Compound & Symmetry & System & Theory & Remark & Result & measured \\
\hline
rhombohedral Be₃Hg₂S₅ & R3m & - & PET-OMat-S (machine-learned potential) & - & heat of formation -0.54 eV atom⁻¹ & - \\
tetragonal CuS & P4₂/mmc & - & DFT-LDA & - & volume per atom 17.0 A^3/atom & CuS (P63/mmc): volume = 16.96 Å³/atom (295 K, diffraction) \\
cubic PbAgSb & F4̄3m & - & DFT (PBEsol) & - & K_0 64 GPa & - \\
monoclinic HgCd₂SeTeS & C2 & - & DFT (PBEsol) & doubtful: it relaxed to a cell whose proportions differ from the given one's by over 8% & volume per atom 28.9 A^3/atom & - \\
In2Al2NAs3 & Amm2 & - & DFT (PBEsol) & without LO-TO splitting & top zone-centre optical mode 597 1/cm & - \\
tetragonal Ni₂RhTa & I4̄m2 & - & DFT (PBEsol) & without LO-TO splitting & top zone-centre optical mode 241 1/cm & - \\
tetragonal Cd₂TaTi & P4/mmm & - & MACE-MPA-0 (machine-learned potential) & - & volume per atom 18.7 A^3/atom & - \\
TaN & P-62m & -1.6% biaxial strain in the (0001) plane & r2SCAN meta-GGA & - & out-of-plane strain ε_⊥ for the (0001) orientation 0.797 % & - \\
ZrSSe & P3m1 & at 4.5 GPa & PBE0 & - & calculated E_g 1.49 eV & ZrSSe (alloy, P-3m1) at ambient pressure: band gap = 1.32 eV (optical absorption) \\
tetragonal InTiSc₂N & P4/mmm & - & SCAN & - & calculated E_g 0.00 eV & - \\
orthorhombic AlGaNAs & P222₁ & +1% (010) biaxial strain & HSE06 hybrid DFT & doubtful: the average over energy may be far from the value at the Fermi level itself, and can even change the other way & DOS within ~0.2 eV of E_F 0.052 states/eV per atom & - \\
trigonal RbCsSeF₆ & P3m1 & - & r2SCAN meta-GGA & without LO-TO splitting & top zone-centre optical mode 531 1/cm & - \\
tetragonal Al₂Co₃Mg & P4/mmm & - & DFT (PBEsol) & without LO-TO splitting & top zone-centre optical mode 391 1/cm & - \\
CuIn3Sb2S2 & P-4m2 & - & TM & - & volume per atom 27.0 A^3/atom & - \\
delafossite CuLaO₂ & R3̄m & -2.4% (0001) biaxial strain & rev-vdW-DF2 & doubtful: the differences between the cells may be largely numerical noise or rounding; without LO-TO splitting & top zone-centre optical mode 623 1/cm & unstrained CuLaO2 (3-layer polytype, R-3m): highest zone-centre phonon = 652 cm⁻¹ (powder, Raman) \\
Zr2CuB2 & Cmmm & on the lattice of Ti2CuB2 & HSE06 hybrid DFT & - & DOS within ~0.2 eV of E_F 0.272 states/eV per atom & - \\
Ba3Sc4O9 & R-3 & - & SOGGA & doubtful: the cell's symmetry or starting geometry may have kept it from a lower structure & m_e* 1.66 m0 & - \\
cubic InRuLi₂ & F4̄3m & - & HSE06 hybrid DFT & without LO-TO splitting & top zone-centre optical mode 388 1/cm & - \\
triclinic CsSiS₃ & P1̄ & uniaxial ε_[100] = +1.5%, ε_⊥ = 0 & mTASK & - & calculated E_g 3.75 eV & - \\
rhombohedral Ti₃La₄O₁₂ & R3̄ & - & DFT (PBEsol) & without LO-TO splitting & top zone-centre optical mode 747 1/cm & - \\
orthorhombic In₂Al₃As₃Bi₂ & Imm2 & - & PET-OMat-S (machine-learned potential) & - & K_0 47 GPa & - \\
rhombohedral InHBrI & R3m & lattice parameters set to YHBrI values & DFT-LDA & without LO-TO splitting & top zone-centre optical mode 777 1/cm & - \\
α-ZrBaP₂O₈ & - & - & HSE06 hybrid DFT & - & calculated E_g 6.16 eV & - \\
Mg3Pt2Au & P4/mmm & -1.5% biaxial strain in the (110) plane & SCAN & - & DOS within ~0.2 eV of E_F 0.215 states/eV per atom & - \\